Crystal  Symmetry  System  experimental value  Theory  Result
trigonal Mg₂Sn(CN₂)N₂  P3̄m1  temperature: 300  -  HSE06  lattice part of the thermal conductivity parallel to c at 300 K (Boltzmann transport theory, HSE06 hybrid DFT) 8.22 W/(m·K)
orthorhombic BiGaO₃  Pmc2₁  -  -  r2SCAN  E_compound − E_competing phases 42 meV per atom
monoclinic YRh₃O₆  C2/m  -  -  r2SCAN  bulk elastic modulus 145 GPa
triclinic SrLa₅BiS₇  P1  -  -  Meep, on r2SCAN with the gap of HSE06  WGP ER (λ = 248 nm) 47.5 dB; WGP transmittance at 248 nm 41 %
trigonal ordered BSe₀.₅S₀.₅  P3̄m1  -  -  HSE06  computed bandgap 2.72 eV
trigonal TiTa₂S₆(0001)  P3̄1m  -  -  r2SCAN+rVV10  E_vac − EF 5.35 eV
monoclinic MgBe₂S₃  Cc  -  -  G₀W₀@r2SCAN  computed direct bandgap Eg,dir (G0W0 with SOC) 5.20 eV; computed offset of the smallest direct gap above the band gap in G0W0 with SOC 0.28 eV
orthorhombic Rb₄SnO₄  P2₁2₁2₁  -  -  r2SCAN  computed bandgap 2.93 eV
rhombohedral Hf₃B₃N  R3̄m  spin-orbit: if heavy  -  the Boltzmann equation for a metal (r2SCAN, scaled by Ziman's formula, with PBEsol's spin-orbit correction)  ρph(77 K) from Ziman's formula (r2SCAN, with any SOC correction) 2.63 μΩ cm
LiCuO2  C2/m  temperature: 300  -  r2SCAN+U  κph ∥ c (300 K, BTE, r2SCAN with Hubbard U) 6.12 W/(m·K)
cubic Na₄Zn₃(AsO₄)₃Cl  P4̄3n  -  -  HSE06  computed direct gap Eg^dir 5.21 eV
monoclinic CuTiO₃  Cm  -  -  Meep, on r2SCAN+U with the gap of HSE06  WGP ER (λ = 193 nm) 27.0 dB; WGP transmittance at 193 nm 28 %
MgMo2O7  P21  -  -  DD-r2SCANH with spin-orbit coupling  DD-r²SCANH direct–fundamental gap difference Eg,dir − Eg 0.04 eV
orthorhombic Be₂ThB₂O₇  Pmn2₁  -  -  r2SCAN+rVV10  cell volume per atom 8.3 Å³ per atom
NaMgH3  Pnma  -  volume 11.38 Å³/atom (diffraction)  HSE06  cell volume per atom 11.0 Å³ per atom
cubic Tl₄Al₃Ge₃O₁₂Cl  P4̄3n  temperature: 300  -  Boltzmann equation in PET-MAD, on a structure that the potential relaxed and DFT didn't  average lattice thermal conductivity at 300 K from the Boltzmann transport equation with a machine-learned potential 0.99 W/(m·K); BTE-calculated κ_latt in the direction of easiest heat flow at 300 K (ML interatomic potential) 0.99 W/(m·K); lattice thermal conductivity along the least conductive direction at 300 K (BTE, machine-learned potential) 0.99 W/(m·K); ratio of largest to smallest principal lattice thermal conductivity at 300 K from the phonon Boltzmann equation with a machine-learnt potential 1.00; directionally averaged lattice thermal conductivity κL of the isotopically pure crystal at 300 K from the phonon BTE with an ML potential 0.99 W/(m·K); MLIP-predicted mean relative line width of the phonon modes at 300 K from the Peierls-Boltzmann equation 4.95 %
hexagonal PbPo  P6₃/mmc  -  -  HSE06 with spin-orbit coupling  SOC-included electronic gap at the HSE06 level 0.00 eV; signed inversion gap at the HSE06 level (positive if normal, negative if inverted) -2.22 eV; topological energy gap from the HSE06 hybrid functional 0.00 eV
trigonal SiC  P3m1  -  -  HSE06  net magnetization 0.00 μB/atom
tetragonal InBP₂  I4̄2d  -  -  r2SCAN+rVV10  net magnetization 0.00 μB/atom
orthorhombic CsGe₂Cl₅(201)  Pmn2₁  -  -  r2SCAN+rVV10  specific surface energy 0.18 J m⁻²
orthorhombic Zn₄In₂As₃I₅  Pmm2  -  -  r2SCAN  shear modulus μ 15 GPa; modulus of elasticity in tension 39 GPa
hexagonal Tc₇Ni  P6̄m2  spin-orbit: if heavy  -  r2SCAN  Allen-Dynes logarithmic average frequency ωln (r2SCAN, any SOC correction included) 18.6 meV; London magnetic penetration depth of the defect-free crystal (r2SCAN plus any SOC correction) 51 nm; ξ_clean (r²SCAN, incl. spin-orbit coupling correction, if any) 20 nm; r2SCAN pairing gap variation over the Fermi surface, with spin-orbit correction if any 31 %; λ × mean-squared phonon energy from r2SCAN (SOC correction included, if any) 402 meV²
orthorhombic Ca₆MgNiPt  Immm  -  -  r2SCAN  hyperbolic window width ΔE 0.00 eV; C*ab 7; CIELAB lightness 84; CIE a* -1; b* 7; plasma energy (minimum over polarisation directions) 2.48 eV
Ag6Sn9GeP12  I-4  temperature: 900, bands: hse06, carriers: electrons, doping: 19  -  perturbation theory (r2SCAN)  electronic relative permittivity εel provided to AMSET 16.0